formula; symmetry; system; theory; remark; result; experimental value
alpha-Fe₂O₃; R-3c, No. 167; -; r2SCANh; -; magnetization M 0.0 μ_B/atom; saturation moment per atom = 0.002 μB (α (hematite), in a saturating field, along perpendicular to [111], weak ferromagnetic moment of canted antiferromagnet)
YFePdAs₂; P3m1, No. 156; -; r2SCAN; -; "noncollinear (NCL) energy gain ΔE vs. the lowest collinear (CL) state 0.0 meV per magnetic atom; energy gain of noncollinear order at fixed geometry 0.0 meV per magnetic atom; stabilisation energy of non-coplanar magnetic order with respect to the lowest-energy planar or collinear order 0.0 meV per magnetic atom; energy gain ΔE of the lowest spin order identified, collinear or noncollinear, vs. the candidate's own order 0.0 meV per magnetic atom; net moment per magnetic atom from an unconstrained noncollinear calculation 0.00 Bohr magnetons; magnetization allowing for noncollinear spins 0.00 T"; -
Y₄Co₅Ru(010); C2, No. 5; -; r2SCAN; -; surface energy γ 1.2 J m⁻²; -
BaNi₂HfO₆; C2/m, No. 12; -; r2SCAN+U; -; formation energy per atom -2.3 eV atom⁻¹; -
AlVO4; P2/c; -; r2SCAN; -; magnetization M 0.0 μ_B/atom; -
VCu3P2; P21/m; -; r2SCAN+rVV10; -; formation energy per atom -0.3 eV atom⁻¹; -
Cr₂Se₃(11-20); P-31c, No. 163; -; r2SCAN; -; surface energy γ 0.8 J m⁻²; -
alpha-quartz SiO2; P3221; -; derived from r2SCAN and from AFQMC on cohesion (with the RPA's size correction); -; cohesive energy density (CED) by auxiliary-field QMC 0.512 eV/Å³; -
Zn11Fe2O14; R3m; -; r2SCAN+U; -; formation energy per atom -1.7 eV atom⁻¹; -
ScZr₄Ti₃Fe₁₆; R3m, No. 160; -; r2SCAN; -; B0 138 GPa; -
Cs₂FeO₄; Pnma, No. 62; -; r2SCAN+U; -; "crystal density 4.36 g/cm³; decomposition energy (negative if stable) 40 meV per atom"; -
InAlS₃; P6₁, No. 169; -; r2SCAN; -; magnetization M 0.0 μ_B/atom; -
YRhOsS₅; C2/m, No. 12; -; r2SCAN+rVV10; -; "crystal density 6.29 g/cm³; decomposition energy (negative if stable) 83 meV per atom; cohesive energy per atom 5.34 eV atom⁻¹"; -
CaAlC₂; C2/m, No. 12; -; r2SCAN+rVV10; -; "crystal density 2.77 g/cm³; decomposition energy (negative if stable) 92 meV per atom; cohesive energy per atom 5.58 eV atom⁻¹"; -
Cr₂NbO₆; Pbcn, No. 60; -; r2SCAN+U; -; "crystal density 5.23 g/cm³; decomposition energy (negative if stable) 18 meV per atom; DOS at the Fermi level 0.21 per eV per atom"; -
Rb₁₀MnGa₃Al₆O₂₀(OH)₄; P1, No. 1; -; r2SCAN+rVV10; -; "crystal density 3.89 g/cm³; decomposition energy (negative if stable) 29 meV per atom; cohesive energy per atom 4.78 eV atom⁻¹"; -
Fe₃Sn; Pm-3m, No. 221; -; r2SCAN; -; "largest local moment 2.81 Bohr magnetons; net magnetization 1.65 T; magnitude of the spin polarization at the Fermi level 14 %"; "Fe3Sn (D0_19, P63/mmc): ordered moment = 2.27 μB (for Fe, 77 K); Fe3Sn (P63/mmc): saturation magnetisation = 1.48 T (300 K)"
BiScO2; P63/mmc; -; r2SCAN+rVV10; -; formation energy per atom -2.6 eV atom⁻¹; -
AgSbS₂; P4₁22, No. 91; -; PBEsol; -; volume 21 Å^3/atom; AgSbS2 (C2/c): volume = 23.17 Å³/atom (diffraction)
V₂PdAu₂(31-1); C2/m, No. 12; -; r2SCAN; -; surface energy γ 1.5 J m⁻²; -
CaPt₃P₂F₂; C2/m, No. 12; ISPIN = 1; r2SCAN; -; volume 16 Å^3/atom; -
TiHS; P-6m2, No. 187; -; r2SCAN; -; calculated band gap Eg 0.0 eV; -
AgCu₂Se₂; P-4m2, No. 115; -; r2SCAN+rVV10; -; "crystal density 6.57 g/cm³; decomposition energy (negative if stable) 62 meV per atom; cohesive energy per atom 3.46 eV atom⁻¹; DOS at the Fermi level 0.48 per eV per atom"; -
Mn5AgGe4; P-3; -; r2SCAN; -; formation energy per atom -0.1 eV atom⁻¹; -
CaNi4Ga2; P42/mnm; (110) surface, no spin; r2SCAN; -; surface energy γ 1.3 J m⁻²; -
ZrV₂O₅; P2₁/c, No. 14; -; r2SCAN+U+rVV10; -; formation energy per atom -3.0 eV atom⁻¹; -
RuIrTaSe6; P-1; -; r2SCAN+rVV10; -; "crystal density 8.09 g/cm³; decomposition energy (negative if stable) 80 meV per atom; cohesive energy per atom 4.92 eV atom⁻¹"; -
Rh₃Te₈; P2₁2₁2, No. 18; -; r2SCAN; -; magnetization M 0.0 μ_B/atom; -
Au₃IrOF₄; P-1, No. 2; -; r2SCAN; -; "largest local moment 0.31 Bohr magnetons; net magnetization 0.01 T; magnitude of the spin polarization at the Fermi level 1 %"; -
CrFe₃NiAl₅; P4mm, No. 99; -; r2SCAN; the magnetic order is undecided; "largest local moment 3.35 Bohr magnetons; net magnetization 0.07 T; magnitude of the spin polarization at the Fermi level 3 %; energy of the lowest non-ferromagnetic order relative to the ferromagnetic state -93 meV per magnetic atom"; -
ZnFeAuSe₃; P4/nmm, No. 129; -; r2SCAN+rVV10; -; magnetization M 0.0 μ_B/atom; -
Ca₂MnV₃O₆; C2/m, No. 12; -; r2SCAN; -; B0 159 GPa; -